{"compound": "SrHfPt", "space_group": "P4/nmm", "system": "(100) surface, 4.7 Å film", "method": "MS0", "remark": "doubtful: it includes the strain energy of another functional's geometry", "surface energy [J/m2]": 0.99}
{"compound": "CaIrFeGe2", "space_group": "I-4m2", "system": "(100) surface, 8.1 Å film", "method": "SOGGA", "remark": "doubtful: it includes the strain energy of another functional's geometry", "surface energy [J/m2]": 1.66}
{"compound": "Hf₂NbMo₃", "space_group": "R3̄m, no. 166", "system": "point defect W_Hf, 1/8 substitution", "method": "DFT-PBEsol", "density of states within about 0.4 eV of the Fermi level [states/eV per atom]": 0.618}
{"compound": "SnPtGe", "space_group": "F-43m", "system": "Bi substituting for Ge, 1 in 8", "method": "rev-vdW-DF2", "density of states within about 0.4 eV of the Fermi level [states/eV per atom]": 0.453}
{"compound": "AuCuAl", "space_group": "Ama2", "system": "In substituting for Au, 1 in 12", "method": "optPBE-vdW", "remark": "doubtful: it includes the strain energy of another functional's geometry", "substitution energy [eV]": 1.12}
{"compound": "D019 Ti₃In", "system": "point defect Au_In, 1/6 substitution", "method": "PET-MAD-S 1.6 (machine-learned potential)", "substitution energy [eV]": 0.04}
{"compound": "Ga₃NP₂", "space_group": "I4̄m2, no. 119", "system": "neutral point defect V_P, 30-atom cell, chemical potentials of the pure elements", "method": "DFT-r2SCAN", "defect formation energy [eV]": 2.60}
{"compound": "CuSn₂S₄", "space_group": "I4₁/amd, no. 141", "system": "point defect Cd_Cu, 1/4 substitution", "method": "DFT-r2SCAN", "remark": "doubtful: it includes the strain energy of another functional's geometry", "substitution energy [eV]": 0.12}
{"compound": "M-type gadolinium orthotantalate", "method": "DFT-PBEsol", "lattice constant a [Å]": 6.993, "lattice constant b [Å]": 11.01, "lattice constant c [Å]": 5.063, "β of the conventional cell [°]": 130.1, "observed": "b = 11.07 Å (on the paper's own axes)"}
{"compound": "PrZn₃P₃", "space_group": "P6₃/mmc, no. 194", "system": "point defect Sr_Pr, 1/6 substitution", "method": "DFT-PBEsol", "density of states within about 0.4 eV of the Fermi level [states/eV per atom]": 0.718, "spin polarisation near the Fermi level [%]": 90.12, "net spin moment of the cell [μB]": 9.282, "largest spin moment on one atom [μB]": 1.898}
{"compound": "ordered Mg₂PdGa₀.₅Al₀.₅(112̄0) slab", "space_group": "P6̄m2, no. 187", "system": "4.4 Å thick", "method": "DFT-PBEsol", "calculated band gap [eV]": 0.00}
{"compound": "ordered HfS₁.₅Se₀.₅", "space_group": "Pm, no. 6", "method": "HSE06+D3", "mean spacing of the layers [Å]": 6.122}
{"compound": "ordered In₀.₄Ga₀.₆As₀.₄Sb₀.₆", "space_group": "Imm2, no. 44", "method": "DFT-PBEsol", "bulk modulus [GPa]": 53}
{"compound": "HPN2", "space_group": "P212121", "system": "(100) surface, 9.3 Å film", "method": "WC", "calculated band gap [eV]": 2.34}
{"compound": "ordered In₀.₅Ga₀.₅P₀.₅As₀.₅", "space_group": "R3m, no. 160", "system": "neutral point defect V_As (site 2 of 4), 48-atom cell, chemical potentials of the pure elements", "method": "PET-OMat-S (machine-learned potential)", "defect formation energy [eV]": 1.60}
{"compound": "MgSc₄C₂S(112̄0) slab", "space_group": "P6̄m2, no. 187", "system": "5.0 Å thick", "method": "DFT (LDA)", "calculated band gap [eV]": 0.00}
{"compound": "Ni₃B₂", "space_group": "C2/m, no. 12", "method": "MACE-MPA-0 (machine-learned potential)", "volume [Å³/atom]": 8.6}
{"compound": "NaInGe", "space_group": "F4̄3m, no. 216", "system": "point defect Hg_Na, 1/8 substitution", "method": "DFT-HSE06", "remark": "doubtful: it includes the strain energy of another functional's geometry", "substitution energy [eV]": 1.30}
{"compound": "ZnNi₂Se₄", "space_group": "I4₁/amd, no. 141", "system": "neutral point defect Zn_Ni, 28-atom simulation cell", "method": "HISS", "density of states within about 0.4 eV of the Fermi level [states/eV per atom]": 0.389}
{"compound": "In6Se3S2", "space_group": "C2/m", "method": "DFT-PBEsol", "density of states within about 0.4 eV of the Fermi level [states/eV per atom]": 0.254}
{"compound": "Ba₈CuGa₂(1 1 0) slab", "space_group": "C2/m, no. 12", "system": "10.8 Å thick", "method": "DFT-PBEsol", "surface energy [J/m2]": 0.38}
{"compound": "Sc₄O(1 1 0) slab", "space_group": "Cmce, no. 64", "system": "8.4 Å thick", "method": "DFT-r2SCAN", "remark": "doubtful: it includes the strain energy of another functional's geometry", "surface energy [J/m2]": 1.57}
{"compound": "Ca₂SnO₄ (dicalcium stannate)", "space_group": "Pbam, no. 55", "system": "vanadium replacing Ca, 1/8 substitution", "method": "DFT (LDA)", "substitution energy [eV]": 3.78}
{"compound": "ZrBi", "space_group": "P213", "method": "r2SCAN+SOC", "density of states within about 0.4 eV of the Fermi level [states/eV per atom]": 0.474}